First-principles data

formula, symmetry, case, method, remark, result, observed
Nb8Al2C3N3, P-3m1, -, MACE-MPA-0 (machine-learned potential), without LO-TO splitting, highest zone-center phonon frequency 528 cm⁻¹, -
monoclinic sodium hydroxide, P21/m, "biaxial ε∥ = +0.75%, (010) plane", GGA-PBEsol, -, lowest optical phonon at the zone centre (negative if imaginary) -343.5 cm⁻¹; mean electronic relative permittivity 2.433; long-wavelength refractive index (mean over directions) 1.560, "unstrained NaOH (orthorhombic, Cmcm): refractive index 1.472 (at 589 nm, greatest principal value)"
K3TaNb2O9, Cmmm, +0.8% biaxial strain in the (001) plane, GGA-PBEsol, -, lattice constant a 5.684 Å; lattice constant b 17.05 Å; lattice constant c 3.977 Å; density 5.411 g/cm³; mean distance to the nearest neighbour 2.164 Å; shortest distance from Nb to its first shell of neighbours 1.988 Å, -
Hf2VCN2, Imm2, -, r²SCAN, not the ground state; doubtful, density of states within about 0.2 eV of the Fermi level 0.481 states/eV per atom, -
Sc2InN3, Immm, -2.4% uniaxial deformation along [100], GGA-PBE, -, calculated band gap 1.04 eV, -
SnWO5, Amm2, -2% biaxial strain in the (010) plane, GGA-PBEsol, -, calculated band gap 0.00 eV, -
GaB2As3, Imm2, +1% biaxial strain in the (001) plane, PW91, -, hole mass (harmonic mean over directions) 0.198 m_e, -
GaIn2AlO6, R3, -, r²SCAN, -, volume 10.8 Å³ per atom, -
WS2 (tungsten disulfide), P63/mmc, -, GGA-PBEsol, -, calculated smallest direct gap 1.829 eV, smallest direct gap 1.97 eV (spectroscopic ellipsometry)
AuAg2Sn, Pmm2, +1.6% biaxial (010) strain at constant perpendicular cell length, GGA-PBEsol, -, "density of states within about 0.2 eV of the Fermi level 0.296 states/eV per atom; energy relative to the unstrained cell 6.014 meV/atom; mean in-plane stress, positive in tension 3.059 GPa", -
Cd6SSe2Te3, Cm, -, GLLB-SC, -, mean electron effective mass 0.09 electron masses, -
hexagonal lithium phosphide, P63/mmc, "biaxial ε∥ = +2%, (0001) plane", r²SCAN, -, lowest optical phonon at the zone centre (negative if imaginary) 126.7 cm⁻¹, -
Li2SnO3 (lithium stannate), C2/c, -, GGA-PBE, -, volume 10.1 Å³ per atom, -
MoTe2 (molybdenum ditelluride), -, "nanosheet, in-plane εxx = εyy = -1.6%", GGA-PBE, -, work function 4.33 eV, -
SrPbZrTiO6, I-4, -, DFT-LDA, -, volume 12.6 Å³ per atom, -
IrAg3, Pmm2, on the lattice of CoAg3, GGA-PBEsol, doubtful, mean Fermi velocity 3.819 10⁵ m/s, -
GeHf3O8, C2, -, PET-OMat-S (machine-learned potential), -, volume 27.9 Å³ per atom, -
HfTi2W3N6, P3m1, -, LAK, -, calculated band gap 0.00 eV, -
chalcopyrite CuAlSe2, I-42d, +3% biaxial strain in the (001) plane, GGA-PBEsol, doubtful, static dielectric constant 10.4, "unstrained CuAlSe2 (I-42d): static permittivity 8.28 (in the basal plane, polarised infrared reflectivity)"
Pt2Mo-type MoNi2, Immm, "+2% biaxial strain in the (001) plane, other dimensions held", GGA-PBE, -, "density of states within about 0.2 eV of the Fermi level 0.773 states/eV per atom; mean Fermi velocity 3.682 10⁵ m/s; energy relative to the unstrained cell 16.29 meV/atom; mean in-plane stress, positive in tension 10.17 GPa", -
Hf4ZnPbC2, P-6m2, -, MACE-MPA-0 (machine-learned potential), -, volume 17.2 Å³ per atom, -
Nb3MoO6, R3, -, r2SCAN+rVV10, -, density of states within about 0.2 eV of the Fermi level 0.605 states/eV per atom, -
alpha-Sn, Fd-3m, -, r²SCAN, without LO-TO splitting, highest zone-center phonon frequency 189 cm⁻¹, "Sn (diamond cubic (alpha-Sn), Fd-3m): highest zone-centre phonon 198 cm⁻¹ (film, 300 K, Raman spectroscopy)"
Bi4S3Te3, R3m, +1% uniaxial strain along [1-100], DFT-LDA, doubtful: the gap is so narrow that the bands may be inverted, hole mass (harmonic mean over directions) 0.323 m_e, -
cubic strontium manganite, -, at 4.5 GPa, r²SCAN, -, bulk modulus 207 GPa, "SrMnO3 (4-layer polytype, P63/mmc) at ambient pressure: bulk modulus 115.6 GPa (powder, synchrotron XRD in diamond anvil cell)"
Bi2TlAlO6, P4/mmm, -, GGA-PBE, doubtful, density of states within about 0.2 eV of the Fermi level 0.097 states/eV per atom, -
Hf2ZrTiO8, P-4m2, at 3 GPa, GGA-PBE, -, lattice constant a 3.541 Å; lattice constant c 10.38 Å; density 7.960 g/cm³; mean distance to the nearest neighbour 2.027 Å; shortest distance from Zr to its first shell of neighbours 2.051 Å; longest distance from Zr to its first shell of neighbours 2.051 Å, -
ZrMoSiGe, Pmmm, at 3 GPa, r²SCAN, -, calculated band gap 0.00 eV, -
TaHfWC3, Imm2, -, DFT-LDA, doubtful: it includes the strain energy of another functional's geometry, formation energy -0.56 eV per atom, -
CdPbO2, -, nanosheet, HSE03, -, calculated smallest direct gap 3.731 eV, -
ordered WS0.5Se1.5, -, "nanosheet, uniaxial strain εyy = +2%, y in-plane and ⊥ shortest lattice vector", r²SCAN, -, transverse strain in the plane -0.397 %, -
cubic perovskite KNiF3, Pm-3m, -1.2% uniaxial strain along [110], PBE+U, doubtful, mean electron effective mass 2.32 electron masses, -